Calculated properties

1. VMnCoGa [P-43m]: r2SCAN largest atom-resolved magnetic moment 2.65 μ_B, μ_0M 0.01 T, absolute spin polarisation at the Fermi level 70 % [lab value: VMnCoGa (alloy, Fm-3m): saturation moment per atom = 0.0925 μB (5 K, magnetization)]
2. Sr3CdS4 [Pmmm], (102)-oriented surface: r2SCAN surface energy σ 0.41 J/m^2
3. C6H14N4 [P21/c]: r2SCAN+rVV10 shear modulus 9 GPa, E 24 GPa
4. Li6Ti2O7 [C2/c]: r2SCAN calculated density 3.07 g/cm3, E_hull (compound itself excluded from the hull) -1 meV atom⁻¹, cohesive energy E_c 5.28 eV per atom
5. Li2BaSiS4 [I-42m]: r2SCAN volume 22.0 A^3/atom
6. SrSnS3 [Pnma]: a photovoltaic cell's simulation (drift-diffusion, with HSE06's gap and AMSET on r2SCAN's bands) PCE under solar illumination 8.56 %, solar cell fill factor in sunlight 78 %, short-circuit photocurrent normalised to incident solar power 130 mA/W, V_oc under sunlight 0.85 V
7. SrZrSi2O7 [P21/c]: diffusion Monte Carlo on cohesion (with LDA's fixed nodes, against r2SCAN) DMC correction to the cohesive energy -0.04 eV per atom
8. hollandite-type RbCr4O8: r2SCAN+U total magnetic moment per atom 0.69 Bohr magnetons per atom
9. NaZnAs [P4/nmm]: r2SCAN+rVV10 shear modulus 27 GPa, E 67 GPa
10. CaSeO4 [I41/a]: r2SCAN+rVV10 calculated density 4.15 g/cm3, E_hull (compound itself excluded from the hull) -124 meV atom⁻¹, cohesive energy E_c 4.60 eV per atom [lab value: density = 3.93 g/cm³ (tetragonal)]
11. CrTiO4 [P21/c], start: HSE06: DFT (HSE06) E_g (HSE06 starting point for G₀W₀) 1.08 eV
12. Fe4Ni3 [P-1]: PBEsol+DMFT at 600 K with a fixed double counting magnetic-ion character at the poorer band edge in DMFT, set to 0 if gapless or if a wide band determines the gap 0.00 %
13. LiVHP3O10 [Pca21]: r2SCAN+U+rVV10 (remark: the magnetic order is undecided) total magnetic moment per atom 0.12 Bohr magnetons per atom
14. Mn2AlGe [I4mm]: r2SCAN bulk modulus 80 GPa
15. Hf4C3O [Cmmm]: the RPA on formation and cohesion (on r2SCAN's orbitals) RPA cohesive energy 7.66 eV per atom, RPA-calculated E_form -1.52 eV per atom
16. Hf4CN3 [R-3m]: HSE06 HSE06 bulk modulus 274 GPa, elastic shear modulus μ at the HSE06 level 189 GPa, modulus of elasticity (HSE06) 461 GPa